TaMoN2 [P63/mmc] by MACE-MPA-0 (machine-learned potential) → single-crystal elastic constant C44 141.0 GPa, Poisson's ratio ν_H in the Hill approximation 0.324, polycrystalline longitudinal sound velocity 7.302 km s⁻¹, aggregate shear-wave velocity V_S 3.730 km s⁻¹, Debye temperature (elastic) 569.9 K
Ti5TaC4Si2 [P-3m1] by PET-OMat-S (machine-learned potential) → single-crystal elastic constant C44 141.9 GPa
Fe [Fm-3m] by PBEsol (remark: doubtful) → single-crystal elastic constant C44 279.1 GPa, Poisson's ratio ν_H in the Hill approximation 0.242, polycrystalline longitudinal sound velocity 7.837 km s⁻¹, aggregate shear-wave velocity V_S 4.573 km s⁻¹, Debye temperature (elastic) 704.4 K [observed: Fe (Im-3m): Poisson's ratio 0.288 (polycrystal, 300 K, Voigt-Reuss-Hill average of single-crystal data), longitudinal speed of sound 5960 m/s, transverse speed of sound 3.23 km/s (293 K, isotropic solid), Debye temperature 464 K (single crystal, from elastic constants, from literature single-crystal elastic constants)]
GaYN2 [P4/mmm] by PET-OMat-S (machine-learned potential) → single-crystal elastic constant C44 104.2 GPa
face-centered cubic Pt by LDA → single-crystal elastic constant C44 82.15 GPa, Poisson's ratio ν_H in the Hill approximation 0.395, polycrystalline longitudinal sound velocity 4.234 km s⁻¹, aggregate shear-wave velocity V_S 1.768 km s⁻¹, Debye temperature (elastic) 243.0 K [observed: C44 73.4 GPa (single crystal, 300 K, inelastic X-ray scattering), Poisson's ratio 0.38 (293 K), longitudinal speed of sound 3900 m/s (298 K), transverse speed of sound 1.67 km/s (298 K), Debye temperature 233 K (calorimetric)]
MgAu3 [Pm-3m] by PBE → single-crystal elastic constant C44 41.64 GPa, Poisson's ratio ν_H in the Hill approximation 0.390, polycrystalline longitudinal sound velocity 3.211 km s⁻¹, aggregate shear-wave velocity V_S 1.363 km s⁻¹, Debye temperature (elastic) 175.1 K
TiVC2 [P4/mmm] by PET-MAD-S 1.6 (machine-learned potential) → single-crystal elastic constant C44 140.8 GPa, Poisson's ratio ν_H in the Hill approximation 0.198, polycrystalline longitudinal sound velocity 9.169 km s⁻¹, aggregate shear-wave velocity V_S 5.627 km s⁻¹, Debye temperature (elastic) 870.3 K
HgZnSeTe [R3m] by PBE (remark: doubtful) → single-crystal elastic constant C44 15.56 GPa, Poisson's ratio ν_H in the Hill approximation 0.321, polycrystalline longitudinal sound velocity 3.175 km s⁻¹, aggregate shear-wave velocity V_S 1.632 km s⁻¹, Debye temperature (elastic) 175.2 K
Hf3Sr2BaO9 [P4/mmm] by SevenNet-l3i5 (machine-learned potential) → single-crystal elastic constant C44 80.89 GPa, Poisson's ratio ν_H in the Hill approximation 0.251, polycrystalline longitudinal sound velocity 6.174 km s⁻¹, aggregate shear-wave velocity V_S 3.560 km s⁻¹, Debye temperature (elastic) 483.6 K
HgCd2S2Se [P3m1] by Stillinger-Weber (force field) → single-crystal elastic constant C44 29.15 GPa, Poisson's ratio ν_H in the Hill approximation 0.276, polycrystalline longitudinal sound velocity 4.119 km s⁻¹, aggregate shear-wave velocity V_S 2.291 km s⁻¹, Debye temperature (elastic) 256.9 K
InThTe [P4/nmm], lattice fixed to that of ThBiTe by PET-OMat-S (machine-learned potential) → single-crystal elastic constant C44 25.50 GPa, Poisson's ratio ν_H in the Hill approximation 0.301, polycrystalline longitudinal sound velocity 3.129 km s⁻¹, aggregate shear-wave velocity V_S 1.669 km s⁻¹, Debye temperature (elastic) 175.8 K
HfV4CN4 [R3m] by MACE-MPA-0 (machine-learned potential) → single-crystal elastic constant C44 113.9 GPa, Poisson's ratio ν_H in the Hill approximation 0.311, polycrystalline longitudinal sound velocity 7.062 km s⁻¹, aggregate shear-wave velocity V_S 3.701 km s⁻¹, Debye temperature (elastic) 583.7 K